Compound & Space group & Case & Functional & Remark & Result & measured \\
\hline
LiSbS & P4/nmm & - & r2SCAN+rVV10 & - & net magnetization 0.0 μB/atom & - \\
Sc5GeTe4 & I4/m & - & the bands' velocities (r2SCAN, with PBEsol's spin-orbit correction) & - & unscreened plasma frequency ωp from the r²SCAN functional 3.32 eV & - \\
PdTeBrCl & P-1 & - & rev-vdW-DF2 & - & calculated bandgap 0.6 eV & - \\
alpha-Ta5Si3 & I4/mcm & - & r²SCAN & - & heat of formation -0.7 eV atom⁻¹ & formation enthalpy -76 kcal/mol, or -0.412 eV/atom (298 K) \\
TbNbRu2 & Fm-3m & - & r²SCAN & - & inverse absorption coefficient α⁻¹ at 30.4 nm from time-dependent density functional theory 10.1 nm; inverse absorption coefficient α⁻¹ at 58.4 nm from time-dependent density functional theory 11.0 nm; reflectivity at 30.4 nm (TDDFT) 2.97 %; reflectivity at 58.4 nm (TDDFT) 9.5 % & - \\
AcAl3 & P63/mmc & - & r²SCAN & - & theoretical density 5.23 g/cm^3; energy relative to competing phases -16 meV atom⁻¹; atomization energy per atom 3.98 eV atom⁻¹; D(EF) 0.36 per eV per atom & - \\
Na3TeF & Pm-3m & - & r2SCAN+rVV10 & - & r2SCAN-BTE phonon thermal conductivity at 300 K, maximised over all directions 1.96 W/mK & - \\
Ru3GaGe2 & P-3m1 & - & r²SCAN & - & incompressibility 232 GPa & - \\
Ta3W2Os & P-3m1 & spin-orbit: if heavy & the Boltzmann equation for a metal (on r2SCAN's electron-phonon coupling, with PBEsol's spin-orbit correction) & - & phonon-limited electrical resistivity at 300 K (r2SCAN, including any spin-orbit correction) 8.35 micro-ohm cm; intrinsic (phonon-limited) resistivity along the easy transport direction at 300 K 7.87 micro-ohm cm; resistivity anisotropy ρ_max/ρ_min 1.21; electron mean free path λ at 300 K (r2SCAN, with any SOC correction) 18.5 nm; τ_Drude (300 K, r2SCAN, SOC-corrected where applicable) 22.5 fs; r2SCAN resistivity of a square wire of width 8 nm at 300 K, including any spin-orbit correction 21.9 micro-ohm cm & - \\
Ni3Zn4 & P63/m & - & r²SCAN & - & G-modulus 58 GPa; E-modulus 155 GPa & - \\
Ba3CaO4(10-11) & R-3c & - & r²SCAN & perhaps lowered by a distortion & specific surface energy 0.3 J/m2 & - \\
SrMg3SiN4 & I41/a & - & r2SCANh, of the electrons alone, at long wavelengths & - & linear birefringence 0.055; real part of the refractive index 2.114 & - \\
CsPtHg3(2 1 0) & Pm-3m & - & r²SCAN & - & workfunction 2.8 eV & - \\
Pb2CrO5 & C2/m & - & r²SCAN & - & interband spacing to the next-higher band at the electron band edge 0.43 eV; minimum energy spacing between the highest and second-highest valence bands near the band edge 0.25 eV; effective hole mass mh* along the direction of smallest mass 1.25 m_0; abs(Ev↑ − Ev↓) 0.00 eV; energy separation to the next band at the valence band maximum 0.40 eV & - \\
Ba2WO5 & Pnma & - & r²SCAN & - & calculated Kane energy parameter of the lowest vertical band-to-band transition 0.28 eV & - \\
AgIn5S8 & R-3m & - & r2SCAN+rVV10 & - & G-modulus 23 GPa; E-modulus 63 GPa & - \\
LaPd3In6 & Pmmn & - & Meep, on r2SCAN & - & dense-line contrast of the mask 93.3 %; mask-induced best-focus difference between two pitches 12.9 nm & - \\
Co2MnSn & Fm-3m & (110) surface & r2SCAN+rVV10 & - & specific surface energy 2.1 J/m2 & - \\
Al2Se5(2 0 -1) & C2/m & - & r2SCAN+rVV10 & - & specific surface energy 0.1 J/m2 & - \\
monoclinic wolframite-type CuWO4 & - & - & r2SCAN+U & - & atomic volume 11 Å³/atom & CuWO4 (P-1): volume 11.02 Å³/atom (diffraction) \\
Mg2BN2Br(1 1 -1) & C2/c & - & r²SCAN & - & specific surface energy 0.6 J/m2 & - \\
Sr3Pt4Cd7 & C2/m & - & r²SCAN & - & frequency of the highest optical mode at q = 0 neglecting LO–TO splitting 160 cm^-1; min. optical phonon freq. 41 cm^-1; frequency of Sr vibrating in phase with its periodic images 108 cm^-1 & - \\
Pb2GeO4 & P42/mbc & - & r²SCAN & without LO-TO splitting & highest phonon wavenumber at q = 0 (without LO–TO splitting) 663 cm^-1 & - \\
LiCuGa2Te4 & I-4 & temperature: 300 & Boltzmann equation in the hybrid HSE06 & - & average κL at 300 K (HSE06, BTE) 6.95 W/mK; lattice contribution to the thermal conductivity at 300 K, minimized over direction (Boltzmann equation, HSE06 hybrid functional) 6.58 W/mK; κph anisotropy ratio (max/min, 300 K, HSE06-BTE) 1.17; phonon ⟨Γ/ω⟩ at 300 K (HSE06, BTE) 1.40 %; off-diagonal fraction κOD/κL at 300 K from phonon Boltzmann transport at the HSE06 level 1.00 % & - \\
Sc3Ir2 & I4/mmm & - & r²SCAN & - & atomic volume 19 Å³/atom & - \\
HoPtGe & Pnma & - & linear response in r2SCAN & - & electron-phonon coupling constant λ 0.51 & - \\
NiInCr4Se8 & F-43m & - & r²SCAN & - & incompressibility 73 GPa & - \\
Zr3Mo3P2N & P-62m & - & r²SCAN & - & G-modulus 119 GPa; E-modulus 301 GPa & - \\
Na2HgS2 & P21/c & - & HSE06 & - & calculated bandgap 2.8 eV & - \\
MgCd2S3 & Cmc21 & - & r2SCAN+rVV10 & - & atomic volume 24 Å³/atom & - \\
Sm2PdAs2 & P63/mmc & - & r²SCAN & - & heat of formation -1.5 eV atom⁻¹ & - \\
Al2TeS2 & I41md & (114) surface & r²SCAN & may be polar & specific surface energy 0.7 J/m2 & - \\